DFT results

At the r2SCAN-L level, Zr8Pt4Zn3Hg in Immm (+3% biaxial strain in the (001) plane) shows a computed Eg of 0.00 eV. At the TASK level, ordered Mg₀.₂Cd₀.₄Hg₀.₄S in R3m shows a computed Eg of 1.50 eV. According to r2SCAN, Cu₂ZnZrSe₄ in Ama2 has an E_form of -0.78 eV per atom. According to DSH, In₂F₃ in C2/m has a computed Eg of 2.26 eV. At the HSE06 level, ordered W₁.₅Mo₀.₅CuAl₅ in P4/mmm shows a computed Eg of 0.00 eV. According to r2SCAN, Ta₄AlW₅ in P4/mmm has a lattice parameter a of 3.277 angstrom, a c-axis lattice parameter of 15.39 angstrom, a ρ of 16.78 g/cm3, an average nearest-neighbour interatomic distance of 2.768 angstrom, a shortest center-to-vertex distance in the Al coordination polyhedron of 2.686 angstrom and a maximum first-shell bond length around aluminum of 3.277 angstrom. According to LDA, BaPd2Sb2 in I4/mmm (+1.2% uniaxial strain along [100]) has a volume of 23.9 Å³/atom. At the rev-vdW-DF2 level, HfAg₃ in Pm3̄m (lattice parameters set to VAg₃ values) shows a mean density of states in a window of roughly ±0.2 eV centred on EF of 1.179 states/eV per atom and a mean magnitude of the group velocity on the Fermi surface of 3.201 10⁵ m/s. At the HSE06 level, Hf₂CrNi in P4/mmm (lattice parameters set to Hf₂CrPt values) (remark: doubtful) shows a net spin moment of 0.84 μ_B/atom. According to PET-OMat-S (machine-learned potential), Hf₂ZrGe₂ in P4/mbm has a volume of 19.2 Å³/atom. At the r2SCAN+D4 level, C₆Cl₂N₂S₄ in P2₁/c (remark: doubtful) shows a directional harmonic mean hole mass ⟨1/mh*⟩⁻¹ of 3.418 m_0. At the MS-PBEl level, Pb3HgTe4 in P1 shows an electron effective mass of 0.23 m_0. At the PBEsol level, L12 Fe3Ga in Pm-3m (-0.75% uniaxial strain along [111]) shows a volume of 11.6 Å³/atom. Experimentally, unstrained Fe3Ga (Pm-3m) has a volume of 12.45 Å³/atom (diffraction). According to v2-sregTM, CrGa in P2₁3 (remark: not the ground state; doubtful) has a mean density of states in a window of roughly ±0.2 eV centred on EF of 0.995 states/eV per atom. At the r2SCAN level, C40 NbSi2 in P6222 (+1.5% biaxial strain in the (10-10) plane) shows a computed Eg of 0.00 eV. Experimentally, unstrained NbSi2 (P6222) has a band gap of 0 eV (a metal, no gap). At the HSE06 level, BeCd₃Te₄ in I4̄2m (+3.38% shear, axes [100] and [001]) shows an average nearest-neighbour interatomic distance of 2.600 angstrom, a shortest center-to-vertex distance in the Cd coordination polyhedron of 2.818 angstrom and a maximum first-shell bond length around cadmium of 2.865 angstrom. At the PBEsol level, NaGaAsH in P6₃mc (lattice parameters set to NaGaPH values) shows a computed Eg of 1.32 eV. According to r2SCAN+D3(BJ), C₆H₆IP in P2₁/m (at 2 GPa) has a volume of 11.4 Å³/atom. According to HSE06, Sn₂TiGe₃Se₁₂ in P1 (lattice parameters set to Sn₂SiGe₃Se₁₂ values) has a computed Eg of 1.78 eV. At the MS-PBEl level, CaLaFe₄Pb₄ in P4/mmm shows a net spin moment of 1.11 μ_B/atom. At the RPA@r2SCAN level, RbNa2VO4 in I-42m shows an E_form of -2.30 eV per atom. At the r2SCAN level, VRu5ZrN7 in R3m (on the lattice of VTi5ZrN7) shows a mean density of states in a window of roughly ±0.4 eV centred on EF of 0.527 states/eV per atom, a spin polarization near the Fermi level of -0.91 % and a largest on-site spin moment of 1.059 Bohr magnetons. At the PBEsol+D3(BJ) level, orthorhombic ZnGeN₂ in Pna2₁ (ε = +2% along [001], all other strain components zero) shows an electron effective mass of 0.17 m_0. According to BLYP, PtCoGeSi in Pm has a volume of 15.3 Å³/atom. At the r2SCAN level, MgCd₂Zn₃S₆ in P3m1 (P3m1 atomic arrangement with 29% mixed pairs) shows a relative energy taking the P3m1 atomic ordering with 14% unlike-species pairs as zero of 1.462 meV/atom. At the PET-OMat-S (machine-learned potential) level, Ti₄TaGe₅ in P4/mmm shows a c11 of 163.8 GPa, a c12 of 92.27 GPa, a c13 of 103.3 GPa, a c33 of 180.3 GPa and a c44 of 16.22 GPa. According to TPSS, TiNb₄C₄ in I4/m (ε_[110] = +2%, uniaxial) has a computed Eg of 0.00 eV. At the PBEsol level, ordered Mg₀.₄Cd₀.₄Hg₀.₂Te in Cm ((001) biaxial strain, ε = -1%) shows a directional harmonic mean hole mass ⟨1/mh*⟩⁻¹ of 0.216 m_0, a strain-induced change in total energy of 1.089 meV/atom and an average of the two in-plane principal stresses (tension taken as positive) of -0.481 GPa. At the HSEsol level, Cr6InP in Pm-3 (on the lattice of Cr6AlP) shows a computed Eg of 0.00 eV. At the MACE-MPA-0 (machine-learned potential) level, Co₅RhPt₂ in P3m1 shows a Voigt–Reuss–Hill shear modulus of 59.37 GPa, a Young's modulus E in the Hill approximation of 163.3 GPa, a c11 of 385.2 GPa, a c12 of 160.1 GPa, a c13 of 135.2 GPa and a c33 of 343.2 GPa. According to PBEsol+DMFT, B2 RhGa has a computed Eg of 0.00 eV. According to optB88-vdW, IrRh2Pt12 in I4/m (at 20 GPa) has a mean density of states in a window of roughly ±0.4 eV centred on EF of 1.442 states/eV per atom.